Computed values

[DFT (PBEsol)] Ti3CAsN in P-3m1, O substituting for N, 1 in 8: average DOS within approximately ±0.4 eV of the Fermi level = 0.426 states/eV per atom
[DFT (PBEsol)] Sc₆PdSi₂ (10-10) in P-62m, hexagonal, 12.6 Å slab: average DOS within approximately ±0.2 eV of the Fermi level = 1.449 states/eV per atom
[hybrid DFT (HSE06)] La₂InGe (010) in Amm2, orthorhombic, 9.2 Å slab: average DOS within approximately ±0.2 eV of the Fermi level = 0.811 states/eV per atom
[r2SCAN+D3(BJ)] MoReS2Se2 in Pm, sheet, 1 layer: average DOS within approximately ±0.2 eV of the Fermi level = 0.500 states/eV per atom
[r2SCAN+rVV10] Co2BiO6 in P-31m: net magnetic moment μ = 0.15 μB per atom
[DFT (PBEsol)] CrSi₂ in Fddd, orthorhombic: Voigt–Reuss–Hill shear modulus = 146.6 GPa, E_VRH = 357.0 GPa, Poisson's ratio (Hill) = 0.217, polycrystalline longitudinal sound velocity = 8.861 km s⁻¹, aggregate shear-wave velocity VS = 5.325 km s⁻¹, ΘD (elastic) = 775.1 K; vs lab value: CrSi2 (P6222): shear modulus 147 GPa, Young's modulus 354.6 GPa, Poisson's ratio 0.16 (single crystal), Debye temperature 793 K (single crystal, from elastic constants, from the single-crystal elastic constants of Nakamura)
[DFT (r2SCAN)] Ag₅ZnSb in P4/mmm, tetragonal, lithium incorporated on the zinc sublattice (LiZn), 1/4 substitution: length of lattice vector a = 4.075 Å, lattice parameter c = 8.116 Å, average bond length at the dopant site (12 nearest neighbors) = 2.873 Å, volumetric strain based on volume per atom = 0.129 %
[MACE-MPA-0 (machine-learned potential)] B2 IrAl in Pm-3m, V substituting for Ir, 1 in 16: substitution energy E_sub = 1.55 eV
[r2SCAN+rVV10] TiCoP (010) in Pnma, orthorhombic, 7.0 Å slab: average DOS within approximately ±0.2 eV of the Fermi level = 0.833 states/eV per atom
[DFT (r2SCAN)] ZrTiO₄ in Pmma, orthorhombic: formation energy per atom = -3.44 eV atom⁻¹; vs lab value: ZrTiO4 (Pbcn): formation enthalpy -2024.1 kJ/mol, or -3.4964 eV/atom (298 K)
[DFT (r2SCAN)] AgCuGa in P-6m2, hexagonal, zinc incorporated on the gallium sublattice (ZnGa), 1/12 substitution: length of lattice vector a = 4.295 Å, lattice parameter c = 2.770 Å, average bond length at the dopant site (11 nearest neighbors) = 2.713 Å, volumetric strain based on volume per atom = -0.621 %
[DFT (PBEsol)] ScOF in Fddd, orthorhombic, neutral vacant oxygen site (VO), 48 atoms per supercell, pure elements as reference: E_f = 6.63 eV
[DFT (PBEsol)] Be6NiZn in R-3m, (11-20) surface, 9.2 Å film: average DOS within approximately ±0.2 eV of the Fermi level = 0.283 states/eV per atom
[DFT (PBEsol)] Cr₃Fe₃GeAs₂ (10-10) in P-62m, hexagonal, 10.2 Å slab: work function φ = 4.27 eV
[DFT (PBEsol)] MgHgI2 in R-3m: electron effective mass m* = 0.42 m_0
[N12] Ti₁₀VSb₅ in C2, monoclinic, neutral vanadium antisite on the antimony site (next to 10 Ti), 32-site supercell: average DOS within approximately ±0.4 eV of the Fermi level = 1.136 states/eV per atom
[DFT (PBEsol)] Ti₂Co in I4/mcm, tetragonal, neutral vacant cobalt site (VCo), 24-atom host supercell, Co-rich regime: E_f = 2.36 eV
[DFT (r2SCAN)] Sc₆CN₂ (100) in C2/m, monoclinic, 20.6 Å slab: mean nearest-neighbour distance = 2.217 Å, film thickness measured between the outermost atomic centers = 18.47 Å, closest atom–atom distance = 2.164 Å
[TM] HfO2 in P42/nmc: atomic volume = 11.0 A^3/atom; vs lab value: HfO2 (P21/c): volume 11.53 Å³/atom (diffraction)
[DFT (r2SCAN)] RuIn₂ in P4/mmm, tetragonal: length of lattice vector a = 4.555 Å, lattice parameter c = 3.044 Å
[hybrid DFT (HSE06)] EuMg₂Sb₂ in P-3m1, trigonal, ytterbium incorporated on the europium sublattice (YbEu), 1/6 substitution (remark: doubtful: it includes the strain energy of another functional's geometry): substitution energy E_sub = 0.35 eV
[r2SCAN+SOC] BaRh₂Zn (10-10) in R-3m, rhombohedral, 7.7 Å slab: work function φ = 3.36 eV
[SevenNet-0 (machine-learned potential)] UFe₂Si₂ (100) in I4/mmm, tetragonal, 7.8 Å slab: surface energy per unit area = 1.86 J m-2
[hybrid DFT (HSE06)] Ca3Ag2 in P4/mbm (remark: doubtful: it includes the strain energy of another functional's geometry): formation energy per atom = -0.24 eV atom⁻¹
[HSEsol] Y5PtZn4 in P4/mmm, (101) surface, 10.4 Å film: theoretical bandgap = 0.00 eV
[hybrid DFT (HSE06)] CdHgSSe in Pm, monoclinic, magnesium incorporated on the cadmium sublattice (MgCd) (site 1 of 2), 1/8 substitution: theoretical largest Eg near the Fermi energy = 0.887 eV, theoretical energy gap between occupied and unoccupied states = 0.887 eV
[r2SCAN+rVV10] CaCo₂SiP (100) in I4mm, tetragonal, 5.7 Å slab: surface energy per unit area = 2.00 J m-2
[r2SCAN+rVV10] TlNiGaF₆ (11-20) in P312, trigonal, 7.8 Å slab: ionization potential (IP) = 6.90 eV
[DFT (PBEsol)] YMnNiGe2 in I-4m2, (100) surface, 6.0 Å film: surface energy per unit area = 1.77 J m-2
[DFT (PBEsol)] VN (110) in I4₁md, tetragonal, 4.7 Å slab: E_vac − E_CBM = 3.26 eV
[hybrid DFT (HSE06)] Ba₂IrCu in R3m, rhombohedral, platinum incorporated on the copper sublattice (PtCu), 1/7 substitution: substitution energy E_sub = -1.01 eV
[DFT (r2SCAN)] eta-Fe₅Si₃, nickel incorporated on the silicon sublattice (NiSi), 1/12 substitution: average DOS within approximately ±0.4 eV of the Fermi level = 0.584 states/eV per atom, DOS spin polarization near EF = -53.18 %, cell spin magnetic moment = 41.7 Bohr magnetons, maximum local spin moment = 2.859 Bohr magnetons